Simulation summary

BAl₂PSb₂ (No. 44)
functional: r2SCAN meta-GGA
mass per unit volume: 4.195 g/cm3
avg. NN distance rNN: 2.287 Å
lattice parameter a: 3.908 Å
lattice constant b: 12.03 Å
length of lattice vector c: 5.715 Å
mean separation ⟨d⟩ between boron and its 4 closest neighbors: 2.248 Å

MnOF₂ (No. 123)
functional: r2SCAN meta-GGA
mass per unit volume: 3.485 g/cm3
avg. NN distance rNN: 1.841 Å
lattice parameter a: 3.834 Å
length of lattice vector c: 3.531 Å
mean separation ⟨d⟩ between manganese and its 6 closest neighbors: 1.867 Å

InRu₂W (No. 225)
functional: r2SCAN meta-GGA
mass per unit volume: 13.42 g/cm3
avg. NN distance rNN: 2.720 Å
lattice parameter a: 6.282 Å
mean separation ⟨d⟩ between tungsten and its 8 closest neighbors: 2.720 Å

Ni₂Co₂Fe (No. 85), 2 + 2 superlattice
functional: DFT (PBEsol)
mass per unit volume: 9.180 g/cm3
avg. NN distance rNN: 2.439 Å
lattice parameter a: 5.497 Å
length of lattice vector c: 6.970 Å
mean separation ⟨d⟩ between nickel and its 12 closest neighbors: 2.462 Å
mean separation ⟨d⟩ between cobalt and its 12 closest neighbors: 2.457 Å

WTaAs₂ (No. 14), 2 + 2 superlattice
functional: r2SCAN meta-GGA
mass per unit volume: 12.48 g/cm3
avg. NN distance rNN: 2.556 Å
lattice parameter a: 6.996 Å
lattice constant b: 6.317 Å
length of lattice vector c: 6.200 Å
conventional-cell β: 90.19 deg

Ge₄SeSTe₂ (No. 6), 2 + 2 superlattice
functional: r2SCAN+rVV10
mass per unit volume: 5.179 g/cm3
avg. NN distance rNN: 2.571 Å
lattice parameter a: 6.628 Å
lattice constant b: 3.917 Å
length of lattice vector c: 16.43 Å
conventional-cell β: 99.02 deg

Ni₃Pt₂Pd₂Mn (No. 129), 2 + 2 superlattice
functional: DFT (PBEsol)
mass per unit volume: 13.32 g/cm3
avg. NN distance rNN: 2.601 Å
lattice parameter a: 3.789 Å
length of lattice vector c: 14.48 Å
mean separation ⟨d⟩ between platinum and its 12 closest neighbors: 2.643 Å
mean separation ⟨d⟩ between palladium and its 12 closest neighbors: 2.637 Å

MnFeB (P4/nbm), 2 + 2 superlattice
functional: DFT (PBEsol)
mass per unit volume: 7.896 g/cm3
avg. NN distance rNN: 2.098 Å
lattice parameter a: 4.990 Å
length of lattice vector c: 8.214 Å
mean separation ⟨d⟩ between manganese and its 15 closest neighbors: 2.441 Å
mean separation ⟨d⟩ between iron and its 15 closest neighbors: 2.447 Å

FeMnNi₂ (No. 51), 2 + 2 superlattice
functional: DFT (PBEsol)
remark: not the ground state
mass per unit volume: 8.937 g/cm3
avg. NN distance rNN: 2.428 Å
lattice parameter a: 3.457 Å
lattice constant b: 3.556 Å
length of lattice vector c: 6.897 Å
mean separation ⟨d⟩ between iron and its 12 closest neighbors: 2.474 Å

Sr4Ag4AsPBi2 (P3m1), 2 + 2 superlattice
functional: DFT (PBEsol)
mass per unit volume: 6.890 g/cm3
avg. NN distance rNN: 2.901 Å
lattice parameter a: 4.661 Å
length of lattice vector c: 33.45 Å
mean separation ⟨d⟩ between phosphorus and its 3 closest neighbors: 2.694 Å
mean separation ⟨d⟩ between arsenic and its 3 closest neighbors: 2.695 Å

Hg₄SeTe₃ (No. 156)
functional: r2SCAN meta-GGA
mass per unit volume: 7.688 g/cm3
avg. NN distance rNN: 2.786 Å
lattice parameter a: 4.582 Å
length of lattice vector c: 15.02 Å
mean separation ⟨d⟩ between mercury and its 4 closest neighbors: 2.810 Å

Ba₂KRbP₂ (No. 115), 1 + 1 superlattice
functional: HSE06 hybrid DFT
mass per unit volume: 3.346 g/cm3
avg. NN distance rNN: 3.330 Å
lattice parameter a: 5.450 Å
length of lattice vector c: 7.705 Å
mean separation ⟨d⟩ between potassium and its 4 closest neighbors: 3.315 Å
mean separation ⟨d⟩ between rubidium and its 4 closest neighbors: 3.359 Å

CaLaTeSe (P4/mmm), 1 + 1 superlattice
functional: r2SCAN meta-GGA
mass per unit volume: 5.196 g/cm3
avg. NN distance rNN: 3.090 Å
lattice parameter a: 4.465 Å
length of lattice vector c: 6.180 Å
mean separation ⟨d⟩ between selenium and its 6 closest neighbors: 3.135 Å
mean separation ⟨d⟩ between tellurium and its 6 closest neighbors: 3.135 Å

B19 AuTi martensite
functional: r2SCAN meta-GGA
mass per unit volume: 12.06 g/cm3
avg. NN distance rNN: 2.831 Å
lattice parameter a: 4.607 Å
lattice constant b: 2.962 Å
length of lattice vector c: 4.941 Å
mean separation ⟨d⟩ between gold and its 12 closest neighbors: 2.878 Å
experiment: a = 4.622, b = 2.914, c = 4.897 Å (orthorhombic Pmma, 5 K, neutron powder diffraction, on the paper's own axes)

Y2Si3Ge3 (Amm2), 1 + 1 superlattice
functional: r2SCAN meta-GGA
mass per unit volume: 5.018 g/cm3
avg. NN distance rNN: 2.548 Å
lattice parameter a: 3.825 Å
lattice constant b: 3.943 Å
length of lattice vector c: 21.07 Å
mean separation ⟨d⟩ between germanium and its 2 closest neighbors: 2.545 Å

lutetium monogermanide (No. 63)
functional: r2SCAN meta-GGA
mass per unit volume: 9.809 g/cm3
avg. NN distance rNN: 2.768 Å
lattice parameter a: 4.141 Å
lattice constant b: 10.45 Å
length of lattice vector c: 3.876 Å
mean separation ⟨d⟩ between lutetium and its 7 closest neighbors: 2.954 Å